DFT results

Ni2Cu (P-3m1) by DFT (PBEsol) → calculated bandgap 0.00 eV
LaPdZnGe2 (I-4m2), -2% biaxial strain in the (110) plane by MS2 → calculated bandgap 0.00 eV
V2AlC MAX phase (P63/mmc), -1% biaxial strain in the (11-20) plane by TM → calculated bandgap 0.00 eV [experiment: unstrained V2AlC (MAX phase, P63/mmc): band gap = 0 eV (a metal, no gap)]
MgHgS2 (C2/m), at the lattice parameters of MgHgSe2 by evGW@r²SCAN → calculated bandgap 3.34 eV
In3AlAs2Sb2 (Pmm2) by HSE06 hybrid DFT → calculated bandgap 0.40 eV
Mo4PdSi5 (P4/mmm) by DFT-LDA → calculated bandgap 0.00 eV
MgCd2WO6 (R3), +1.5% shear strain between [0001] and [11-20] by HSE06 hybrid DFT → calculated bandgap 4.03 eV
VW2C2N (Amm2), on the lattice of NbW2C2N by vdW-DF-cx → calculated bandgap 0.00 eV
YAgNiB2C (I-4m2) by N12 → calculated bandgap 0.00 eV
Ga4As2PSb (I-4) by HISS+SOC → calculated bandgap 1.47 eV
TiAg (P-3m1), periodic 2/2 multilayer by HSE06 hybrid DFT → calculated bandgap 0.00 eV
FrTl2NbS4 (I-42m) by DFT (PBEsol) → calculated bandgap 2.37 eV
CoZnSn2O6 (R3) by HISS → calculated bandgap 4.08 eV
strontium peroxide (SrO2) (Pna2_1), at the lattice parameters of CaO2 by CAM-B3LYP → calculated bandgap 9.28 eV
HfZr2SiO8 (I-42m) by HSE06 hybrid DFT → calculated bandgap 5.73 eV
RhNiAs (F-43m) by HSEsol+SOC → calculated bandgap 0.00 eV
Al2ScZn (F-43m) by r2SCAN meta-GGA → calculated bandgap 0.00 eV
Hg2Zn4S3Se3 (P3m1), -1% uniaxial strain along [0001] by HSE06 hybrid DFT → calculated bandgap 1.54 eV
NiSn (P63/mmc) by r²SCAN+SOC → calculated bandgap 0.00 eV
Fe2Co3Ge (P-3m1) by PBEsol+SOC → calculated bandgap 0.00 eV
3R-molybdenum ditelluride (R3m), under 6 GPa by B1WC → calculated bandgap 1.06 eV [experiment: MoTe2 (2H, P63/mmc) at ambient pressure: band gap = 0.88 eV (300 K, infrared measurement at ambient conditions)]
SbOF (P21) by HSE06+D3(BJ) → calculated bandgap 4.00 eV
MgTe (F-43m), +2.4% uniaxial strain along [001], other dimensions held by HSE06 hybrid DFT → calculated bandgap 3.11 eV [experiment: unstrained MgTe (F-43m): band gap = 3.5 eV (quoted in the Experimental column of Table 1)]
NbTiS3Te (P3m1) by HSE06+D3(BJ) → calculated bandgap 0.00 eV
Cu3Sn2Pb (R32), at the lattice parameters of Ir3Sn2Pb by r²SCAN+rVV10 → calculated bandgap 0.00 eV
PdCoO2 delafossite, under biaxial strain of -0.8% in the (10-10) plane by HSE06 hybrid DFT → calculated bandgap 0.00 eV [experiment: unstrained PdCoO2 (delafossite, R-3m): band gap = 0 eV (metallic, no gap)]
Mo4S3Se2Te3 (P3m1) by rev-vdW-DF2 (remark: doubtful: the gap is so narrow that the bands may be crossed or inverted) → calculated bandgap 0.08 eV
VWSe2Te2 (P-6m2) by DFT-LDA → calculated bandgap 0.00 eV
Ru4Cu3NiP4 (P-43m), at the lattice parameters of Ru4NiPd3P4 by HSEsol → calculated bandgap 0.00 eV
AgGeP (R3m) by r²SCANh → calculated bandgap 1.45 eV
HfMoN2 (Pnnm) by HSE06 hybrid DFT → calculated bandgap 0.00 eV
Ga2TaBiO8 (Cmmm) by r2SCAN meta-GGA → calculated bandgap 0.74 eV